DFT results

Sn2PbAu2Mg in R3m, bismuth replacing lead, 1 out of 4 / r²SCAN+SOC / mean density of states in a window of roughly ±0.4 eV centred on E_F: 0.362 states/eV per atom
(001)-oriented SnTi3 surface in Cmcm, 4.7 Å thick / GGA-PBEsol / mean NN distance: 2.702 angstrom / slab thickness between the outermost nuclei: 2.975 angstrom / minimum distance between any two atoms: 2.636 angstrom
RuAl2 in I4/mmm / GGA-PBEsol / E_form: -0.66 eV/atom
PbGeO3 in Cm / SevenNet-l3i5 (machine-learned potential) / mean atomic volume: 16.1 Å3/atom [experiment: PbGeO3 (R-3): volume = 17.08 Å³/atom (293 K, diffraction)]
(10-10)-oriented hexagonal gallium(III) phosphide surface, 13.4 Å thick / HSE06@PBE / theoretical minimum direct band gap: 2.277 eV [experiment: GaP (wurtzite, P63mc): band gap = 2.13 eV (nanostructure, 4 K)]
MoWS4 in P-6m2, neutral copper interstitial, 24-atom supercell / rev-vdW-DF2 / largest displacement of a host atom: 0.181 angstrom
Ta2B (ditantalum boride) in Pbcn, (001) facet, 5.6 Å thick / GGA-PBE / work function: 4.07 eV
Sn2Si3C5 in R3m, boron replacing silicon (site 2 of 3), 1 out of 9 / GGA-PBEsol / a-axis length: 3.246 angstrom / unit cell dimension c: 40.30 angstrom / average of the 4 shortest interatomic distances from the doping site: 1.804 angstrom / volumetric strain based on volume per atom: -2.092 %
IrCoAl2 in P4/mmm, (110) surface, 6.2 Å film / GGA-PBEsol / mean density of states in a window of roughly ±0.2 eV centred on E_F: 0.696 states/eV per atom / max. atomic spin moment m_s: 0.000 Bohr magnetons
(110)-oriented half-Heusler MnNiSb surface, 8.2 Å thick / r²SCAN / mean density of states in a window of roughly ±0.2 eV centred on E_F: 0.365 states/eV per atom / spin polarization near E_F: 54.46 % / max. atomic spin moment m_s: 4.039 Bohr magnetons
(11-20)-oriented AlGaO3 surface in R3c, 7.3 Å thick / LDA / VBM depth below vacuum: 7.33 eV
ZrMo2N3 in P6322, (10-10) surface, 8.7 Å film / LDA / mean density of states in a window of roughly ±0.2 eV centred on E_F: 0.474 states/eV per atom